Simulation summary

| compound | space group | case | theory | remark | result | experiment |
|---|---|---|---|---|---|---|
| Zr3SnO8 | R-3 | - | rigid-ion Morse (force field) | doubtful: the cell and its end members may not have kept one structure | enthalpy of mixing ΔH_mix from the Pa-3 end members SnO2 and ZrO2 -12.08 meV atom⁻¹ | - |
| Pt2Ni3 | C2/m | (100) surface, 3.7 Å film | PET-OMat-S (machine-learned potential) | - | surface energy γ 2.14 J m-2 | - |
| ordered GaTe0.5Se0.5 | P63mc | two-dimensional (2D) nanosheet, 1 layer | PBE+D3(BJ) | - | heat of formation -0.35 eV per atom | - |
| NbVN2 | P-6m2 | Ta-on-Nb substitution (Ta_Nb), 11.1% Ta | r2SCAN+rVV10 | - | near-Fermi-level density of states (DOS, window half-width ≈ 0.4 eV) 0.178 states/eV per atom | - |
| ordered Ge0.9Sn0.05Si0.05 | Cm | - | LDA | - | enthalpy of mixing ΔH_mix from the R3m end members Ge9Si and Ge9Sn 0.323 meV atom⁻¹ | - |
| Ge4Si3C | P3m1 | Ga-on-Ge substitution (Ga_Ge) (site 3 of 4), 1 in 16 | r²SCAN | - | unit-cell parameter a 3.734 Å; c 12.49 Å; mean distance between the dopant and its 4 nearest neighbours 2.329 Å; per-atom volume change ΔV/V0 -0.134 % | - |
| Ta4WTiC6 | C2/m | (010) surface, 14.1 Å film | r2SCAN+rVV10 | - | vacuum work function 4.08 eV | - |
| mercury indium selenide | C2 | - | PBEsol | - | volume per atom 28.3 Å^3/atom | HgIn2Se4 (I-4): volume 28.00 Å³/atom (diffraction) |
| Li4C2PN3 | Amm2 | - | PBEsol | - | enthalpy of mixing ΔH_mix from the I4/mmm end members Li2CN2 and Li2CP2 52.01 meV atom⁻¹ | - |
| D022-TiGa3 | - | (100) facet, 7.5 Å film | PBEsol | - | average nearest-neighbor distance 2.673 Å; geometric slab thickness excluding atomic radii 5.826 Å; separation of the closest pair of atoms 2.639 Å | - |
| Na2Ba6BiSbO12 | R-3 | - | LDA | - | heat of formation -2.52 eV per atom | - |
| Cd2HgS3 | P3m1 | neutral Hg-on-Cd antisite (site 2 of 2), under -1% of biaxial strain in the (0001) plane ({111} on the underlying cubic axes), 24-atom cell | PBE | - | average outward relaxation of the first-neighbor shell around the defect 0.022 Å; maximum atomic displacement in the host lattice 0.023 Å | - |
| Al2NP | P3m1 | (11-20) surface, 7.0 Å film | HSE06 | - | computed band gap 2.41 eV | - |
| ordered Hf0.75Zr0.25Se2 | C2/m | two-dimensional (2D) nanosheet, 1 layer | SevenNet-0+D3(BJ) (machine-learned potential) | - | energy of cleavage 0.46 J m-2 | - |
| ScAlCO | R-3m | As-on-C substitution (As_C), 1 in 8 | r²SCAN | - | computed largest energy gap near the Fermi level 0.471 eV; computed highest occupied to lowest unoccupied eigenvalue gap 0.000 eV | - |
| nickel gallium sulfide | - | Mn-on-Ga substitution (Mn_Ga) in a sheet, 1 in 8 | PBE | not the ground state | net spin magnetisation per cell 12 μ_B; largest local magnetic moment (spin contribution) 4.029 μ_B | - |